Ti$_2$GaN in P6$_3$/mmc | optB88-vdW | bulk modulus B: 160 GPa; vs experiment: bulk modulus = 189 GPa (hexagonal, fit to compression data up to about 50 GPa)
celestine (strontium sulfate) | r²SCAN+D3 | bulk modulus B: 71 GPa; vs experiment: bulk modulus = 82 GPa
fcc Ir in Fm-3m | revPBE+D3 | bulk modulus B: 388 GPa; vs experiment: bulk modulus = 339 GPa (fcc, high-pressure powder XRD)
strontiofluorite (strontium fluoride) | SCAN | bulk modulus B: 82 GPa; vs experiment: bulk modulus = 69 GPa
spinel zinc thiochromite | SCAN | bulk modulus B: 99 GPa; vs experiment: bulk modulus = 96 GPa (300 K, synchrotron powder XRD in a diamond anvil cell with helium)
manganese aluminate spinel | BEEF-vdW | bulk modulus B: 176 GPa; vs experiment: bulk modulus = 200 GPa (single crystal, Brillouin scattering)
hexagonal vanadium diboride | revPBE | bulk modulus B: 275 GPa; vs experiment: bulk modulus = 322 GPa
2H-molybdenum diselenide | optB86b-vdW, Reuss's bound, as under hydrostatic pressure | bulk modulus B: 38 GPa; vs experiment: bulk modulus = 45.7 GPa
chalcopyrite cadmium tin arsenide | HSE06+D3 | bulk modulus B: 62 GPa
α-niobium dioxide in I4$_1$/a | PBE+D3 | bulk modulus B: 222 GPa; vs experiment: bulk modulus = 236 GPa (distorted rutile (alpha), single crystal, ultrasonic measurements)
gamma'-MoC in P63/mmc | MS2 | bulk modulus B: 353 GPa
potassium tetracyanozincate (K$_2$Zn(CN)$_4$) in Fd$\bar{3}$m | r²SCANh | bulk modulus B: 19 GPa
indium vanadate (InVO$_4$) in Cmcm | HSEsol, Reuss's bound, as under hydrostatic pressure | bulk modulus B: 86 GPa; vs experiment: bulk modulus = 69 GPa (powder, synchrotron X-ray diffraction in a diamond-anvil cell)
tungsten tetraboride (WB$_4$) in P6$_3$/mmc | optB88-vdW | bulk modulus B: 289 GPa; vs experiment: WB4 (hexagonal hP10, P63/mmc): bulk modulus = 262.5 GPa (single crystal, 295 K, single-crystal X-ray diffraction under pressure to 54 GPa)
barium zinc fluoride (BaZnF$_4$) in Cmc2$_1$ | AM05 | bulk modulus B: 59 GPa
chrome carbide (Cr$_3$C$_2$) in Pnma | optB86b-vdW | bulk modulus B: 333 GPa; vs experiment: bulk modulus = 319 GPa (polycrystal, ultrasonic interferometry)
antifluorite Mg2Ge in Fm-3m | vdW-DF2 | bulk modulus B: 44 GPa; vs experiment: bulk modulus = 54.6 GPa (Voigt average from measured stiffnesses)
SrIn$_2$As$_2$ in P6$_3$/mmc | BEEF-vdW | bulk modulus B: 40 GPa
monoclinic arsenic telluride | rVV10, Reuss's bound, as under hydrostatic pressure | bulk modulus B: 27 GPa; vs experiment: bulk modulus = 24 GPa (powder, high-pressure X-ray diffraction)
KTaO3 in Pm-3m | BLYP | bulk modulus B: 178 GPa; vs experiment: bulk modulus = 230 GPa
natalyite (NaVSi$_2$O$_6$) | PBE+D3, Reuss's bound, as under hydrostatic pressure | bulk modulus B: 110 GPa; vs experiment: bulk modulus = 114.7 GPa (single crystal, single-crystal XRD in diamond-anvil cell to 11 GPa)
AlB2-type tantalum diboride in P6/mmm | PET-MAD, Reuss's bound at 300 K, on a structure that the potential relaxed and DFT didn't | bulk modulus B: 243 GPa; vs experiment: bulk modulus = 336.3 GPa (AlB2-type hexagonal, powder, equation of state from high-pressure X-ray diffraction)
rhodochrosite (manganese carbonate) in R$\bar{3}$c | PBE0 | bulk modulus B: 108 GPa; vs experiment: bulk modulus = 114 GPa (rhodochrosite)
yttrium hexaboride (YB$_6$) in Pm$\bar{3}$m | PBE+D3 | bulk modulus B: 179 GPa; vs experiment: bulk modulus = 165.9 GPa (cubic CaB6-type, 300 K, synchrotron X-ray diffraction in diamond anvil cell)